First-principles data

Within SevenNet-l3i5 (machine-learned potential), Al1 Cu3 Ni1 (space group R3m) is found to have an elastic constant C44 of 44.86 GPa, a Poisson's ratio (Hill average) of 0.364, a longitudinal speed of sound in a polycrystal of 5.586 km/s, a transverse speed of sound in a polycrystal of 2.586 km/s and an elastic Debye temperature of 374.8 K.

Within hybrid DFT (HSE06), the As2 S1 Sc6(110) surface (space group C2/m) (10.6 Å thick film) is found to have a work function of 3.41 eV.

Within DD-RSH-CAM+SOC, Ca1 Ge2 O5 (space group P-1) is found to have a theoretical widest gap near the Fermi level of 6.494 eV and a theoretical gap between filled and empty levels of 6.494 eV.

Ga1 In2 P2 Sb1 (space group I-4m2) was studied in SCAN+rVV10 (remark: doubtful: it includes the strain energy of another functional's geometry), where its energy of formation equals -0.20 eV/atom.

Within SG4, neutral boron at an interstitial site in Ag7 Cu1 (space group P4/mmm) (32 atoms per supercell) is found to have a density of states within about 0.4 eV of the Fermi level of 0.281 states/eV per atom.

Within mBEEF, a neutral fluorine self-interstitial in Ag1 F6 K1 Ru1 (space group P312) (27 atoms per supercell) is found to have a net spin moment of the cell of 7 μB and a largest spin moment on one atom of 1.797 μB.

Within DFT (r2SCAN), a zinc-for-boron substitution in As2 B1 Ga2 Sb1 (space group Cm) (1/5 substitution) is found to have a substitution energy of -0.30 eV.

A neutral Zn-on-Ga antisite in Sc4RhZnGa2 (space group R-3m) (32-atom cell, from the pure elements) was studied in PET-MAD-S 1.6 (machine-learned potential), where its defect formation energy equals 0.31 eV.

A silicon-for-indium substitution (site 2 of 2) in Ga1 In2 P3 (space group R3) (1/16 substitution) was studied in r2SCAN+rVV10 (remark: doubtful), where its substitution energy equals 1.13 eV.

Within r2SCAN+D3(BJ)-ATM, the Al1 Cu2(001) surface (space group I4_1/amd) (22.2 Å thick film) is found to have a surface energy of 1.84 J/m2.

Lu4Te2SeS (space group P2/m) was studied in hybrid DFT (HSE06), where its theoretical band gap equals 0.00 eV.

Within DFT (r2SCAN), Sr2CuO2Cl2 (space group I4/mmm) is found to have a lattice constant a of 3.954 Å and a lattice constant c of 15.83 Å. Measurements on it find a = 3.972, c = 15.613 Å (K2NiF4-type body-centred tetragonal, 300 K, neutron diffraction).